Simulation summary

According to GGA-PBEsol, tetragonal AlAcSrO4 (I4mm, No. 107) has a Voigt–Reuss–Hill shear modulus of 78.54 GPa, a Young's modulus (Voigt–Reuss–Hill average) of 200.9 GPa, a single-crystal elastic constant C11 of 247.5 GPa, a single-crystal elastic constant C12 of 96.29 GPa and a single-crystal elastic constant C13 of 114.2 GPa. According to PET-MAD-S 1.6 (machine-learned potential), BaSrMgMoO6 (F-43m) has a Voigt–Reuss–Hill shear modulus of 83.81 GPa, a Young's modulus (Voigt–Reuss–Hill average) of 207.5 GPa, a single-crystal elastic constant C11 of 230.4 GPa, a single-crystal elastic constant C12 of 82.90 GPa, a single-crystal elastic constant C44 of 91.27 GPa and a ν_VRH of 0.238. At the r²SCAN level, monoclinic SrRa2SeS2 (C2/c, No. 15) shows a Voigt–Reuss–Hill shear modulus of 24.26 GPa, a Young's modulus (Voigt–Reuss–Hill average) of 60.84 GPa, a largest normal-mode wavenumber at the simulation cell's Brillouin-zone center of 221.3 cm⁻¹, an enthalpy of mixing ΔH_mix from the Immm end members Ra2SrS3 and Ra2SrSe3 of 5.595 meV atom⁻¹, a ν_VRH of 0.254 and an aggregate compressional wave velocity V_P of 3.673 km s⁻¹. According to GGA-PBEsol, Ba2MgAl2As4 (C2/m) has a Voigt–Reuss–Hill shear modulus of 27.83 GPa, a Young's modulus (Voigt–Reuss–Hill average) of 70.08 GPa, a ν_VRH of 0.259, an aggregate compressional wave velocity V_P of 4.205 km s⁻¹ and a shear sound speed (polycrystalline) of 2.398 km s⁻¹. According to MACE-MPA-0 (machine-learned potential), monoclinic Al2InAs2Sb (Pm, No. 6) has a Voigt–Reuss–Hill shear modulus of 24.41 GPa, a Young's modulus (Voigt–Reuss–Hill average) of 64.05 GPa, a ν_VRH of 0.312, a Vickers hardness (empirical model) of 3.686 GPa, an aggregate compressional wave velocity V_P of 4.451 km s⁻¹ and a shear sound speed (polycrystalline) of 2.326 km s⁻¹. At the PET-OMAD-S (machine-learned potential) level, L12 AlTi3 (Pm-3m, No. 221) shows a Voigt–Reuss–Hill shear modulus of 44.87 GPa, a Young's modulus (Voigt–Reuss–Hill average) of 117.6 GPa, an energy per atom referenced to the P63/mmc structure of 18.31 meV atom⁻¹, a ν_VRH of 0.311, an aggregate compressional wave velocity V_P of 6.097 km s⁻¹ and a shear sound speed (polycrystalline) of 3.194 km s⁻¹. In experiments on AlTi3 (P63/mmc), the shear modulus is 59 GPa, the Young's modulus is 151 GPa and the Poisson's ratio is 0.31 (polycrystal, 298 K). At the PET-OMat-S (machine-learned potential) level, trigonal La2CaTe3 (P-3m1, No. 164) shows a Voigt–Reuss–Hill shear modulus of 21.17 GPa, a Young's modulus (Voigt–Reuss–Hill average) of 55.04 GPa, a single-crystal elastic constant C11 of 71.65 GPa, a single-crystal elastic constant C12 of 26.37 GPa, a single-crystal elastic constant C13 of 38.54 GPa and a single-crystal elastic constant C33 of 62.79 GPa. At the PET-OMAD-S (machine-learned potential) level, YAgSe2 (P3m1) shows a Voigt–Reuss–Hill shear modulus of 15.27 GPa, a Young's modulus (Voigt–Reuss–Hill average) of 42.19 GPa, a single-crystal elastic constant C11 of 92.06 GPa, a single-crystal elastic constant C12 of 44.38 GPa, a single-crystal elastic constant C13 of 46.26 GPa and a single-crystal elastic constant C33 of 79.48 GPa.